NbMo (Cmmm) | GGA-PBEsol | volume: 16.3 Å³/atom
ordered Ge$_{0.125}$Si$_{0.875}$ (Pmm2), sheared by +1.5% between the [100] and [010] axes | GGA-PBEsol (remark: doubtful: the k-points may have missed a band edge, or a crossing of bands) | mean electron mass: 0.35 m_e
Sr3HfTi2O9 (P4/mmm) | r²SCAN | volume: 12.7 Å³/atom
SiGe5N8 (Pm), +0.5% biaxial strain in the (001) plane | vdW-DF2 | mean electron mass: 0.30 m_e
Cs$_{2}$AuAsCl$_{6}$ (P4/mmm) | GGA-PBEsol (remark: doubtful: the k-mesh, or the interpolation on it, may be too coarse) | density of states at the Fermi level: 0.122 states/eV per atom
ordered In$_{0.5}$Ga$_{0.5}$P$_{0.5}$Sb$_{0.5}$ (R3m), uniaxially strained by -0.8% along [0001] | WC | calculated band gap: 0.00 eV
SnGe$_{4}$Si (P3m1) | r²SCAN | energy of formation: 0.06 eV/atom
ordered K$_{0.5}$Li$_{0.5}$BiO$_{3}$ (R32), with the lattice vectors of KLiNb$_{2}$O$_{6}$ | SevenNet-l3i5 (machine-learned potential) (remark: without LO-TO splitting) | top optical phonon: 743 cm-1
Hf$_{5}$Ga$_{3}$ (P6$_{3}$/mcm), biaxially strained by -1.2% in the (0001) plane | r²SCAN | volume: 19.1 Å³/atom; vs measured: unstrained Hf5Ga3 (P63/mcm): volume = 19.48 Å³/atom (diffraction)
PtAg3 (Pm-3m), +1.5% biaxial strain in the (001) plane | EAM (force field) | lowest optical phonon at the zone centre (negative if imaginary): 93.41 cm⁻¹
ordered WS$_{1.5}$Se$_{0.5}$, sheet | MS2 (remark: doubtful) | electron affinity: 4.11 eV
Zr$_{4}$Co$_{4}$BiSb$_{3}$ (P-43m) | GW (G0W0 from PBE) | calculated smallest direct gap: 1.849 eV
SnSi3O8 (Cmmm), +2% biaxial strain in the (001) plane, other dimensions held | PET-OMat-S (machine-learned potential) | energy relative to the unstrained cell: 10.03 meV/atom | mean in-plane stress, positive in tension: 8.195 GPa
PbCdS2 (P3m1), at 1.5 GPa | GGA-PBE | volume: 29.6 Å³/atom
TaNbCN (Pmm2) | GGA-PBEsol | density of states within about 0.2 eV of the Fermi level: 0.527 states/eV per atom
VMoTe4 (P-6m2) | GGA-PBEsol (remark: doubtful: it includes the strain energy of another functional's geometry) | energy of formation: -0.31 eV/atom
RuFeTe4 (P2/m), +2% uniaxial strain along [010] | LDA | volume: 21.2 Å³/atom
hcp Ir (P6$_{3}$/mmc), biaxially strained by -3% in the (0001) plane | SevenNet-0 (machine-learned potential) | volume: 14.2 Å³/atom; vs measured: unstrained Ir (Fm-3m): volume = 14.15 Å³/atom (diffraction)
SbAlPAs (P3m1) | TPSS | calculated band gap: 0.21 eV
alpha-NaOH (Cmcm) | GGA-PBE | energy of formation: -1.31 eV/atom; vs measured: formation enthalpy = -426.6 kJ/mol (α, 298 K)
AgNi2Al (F-43m), at 3 GPa | CHGNet 0.3.0 (machine-learned potential) | volume: 12.8 Å³/atom
MnP-type NiSi (Pnma), -1.2% uniaxial strain along [001] | CHGNet 0.3.0 (machine-learned potential) (remark: without LO-TO splitting) | top optical phonon: 316 cm-1; vs measured: NiSi (Pnma): highest zone-centre phonon = 398 cm⁻¹ (film, Raman scattering at room temperature)
BiMnO$_{3}$ (R3m) | r²SCAN+rVV10 | largest spin moment on one atom: 3.778 μB; vs measured: BiMnO3 (monoclinic perovskite, C2): ordered moment = 3.2 μB (for Mn, 20 K, neutron powder diffraction)
KLaHfPbO$_{6}$ (F-43m) | GGA-PBEsol (remark: doubtful) | hole mass (harmonic mean over directions): 1.363 m_e
Cu$_{2}$PbO$_{2}$ (C2/c), under biaxial strain of -2.25% in the (001) plane, other dimensions fixed | GGA-PBE | mean distance to the nearest neighbour: 1.949 Å | shortest distance from Cu to its first shell of neighbours: 1.863 Å | longest distance from Cu to its first shell of neighbours: 1.872 Å
Zr$_{2}$Ti$_{2}$CrN$_{5}$ (Immm) | GGA-PBEsol | longest distance from Cr to its first shell of neighbours: 2.183 Å
BeY$_{3}$PS$_{4}$ (P-43m) | LDA | calculated smallest direct gap: 1.586 eV
FeNiB (Ima2) | GGA-PBEsol | density of states within about 0.2 eV of the Fermi level: 0.792 states/eV per atom | spin polarisation near the Fermi level: -34.38 % | largest spin moment on one atom: 1.843 μB
wurtzite CdTe (P63mc) | GGA-PBEsol | lowest optical phonon at the zone centre (negative if imaginary): 26.86 cm⁻¹
4H-SiC (P63mc) | PET-OMAD-S (machine-learned potential) | energy of formation: -0.27 eV/atom; vs measured: formation enthalpy = -66.6 kJ/mol, or -0.345 eV/atom (4H)
HfZr$_{2}$N$_{3}$ (P-6m2) | PET-OMat-S (machine-learned potential) | energy of formation: -1.77 eV/atom
K2OsBr6 (Fm-3m), -1% uniaxial strain along [001] | RPBE | density of states within about 0.2 eV of the Fermi level: 0.528 states/eV per atom | spin polarisation near the Fermi level: -98.70 % | largest spin moment on one atom: 1.312 μB